Compound & Space group & System & Theory & Result & lab value \\
\hline
monoclinic GeSi$_2$N$_4$ & Pm, #6 & - & GFN1-xTB (tight binding) & theoretical smallest direct gap 3.961 eV & - \\
Cd2NiWO6 & R-3 & - & PBE+U & largest spin moment on one atom 1.800 μB & - \\
orthorhombic ordered AlP$_{0.75}$Sb$_{0.25}$ & Amm2, #38 & - & DFT-PBE & electron effective mass 0.31 electron masses & - \\
YSc2In3N6 & C2 & - & PET-OMat-S (machine-learned potential) & formation energy -0.8 eV per atom & - \\
triclinic NaLiY$_2$S$_4$ & P1, #1 & ordered, space group Cm & DFT-r2SCAN & energy relative to the C2/m order 22.42 meV/atom & - \\
tetragonal AgO & P4$_2$/mmc, #131 & under biaxial strain of +0.75% in the (001) plane & DFT-PBEsol & volume 14 Å³ per atom & unstrained AgO (C2/c): volume = 13.33 Å³/atom (diffraction) \\
rhombohedral RhCu$_3$ & R-3m, #166 & - & DFT-PBE & density 9.657 g/cm³; mean distance to the nearest neighbour 2.568 Å; lattice constant a 2.630 Å; lattice constant c 25.27 Å; mean distance from the Rh site to its 12 nearest neighbours 2.638 Å & - \\
trigonal ZrMoN$_2$ & P-3m1, #164 & - & DFT-r2SCAN & density of states within about 0.2 eV of the Fermi level 0.308 states/eV per atom; mean Fermi velocity 3.641 10⁵ m/s & - \\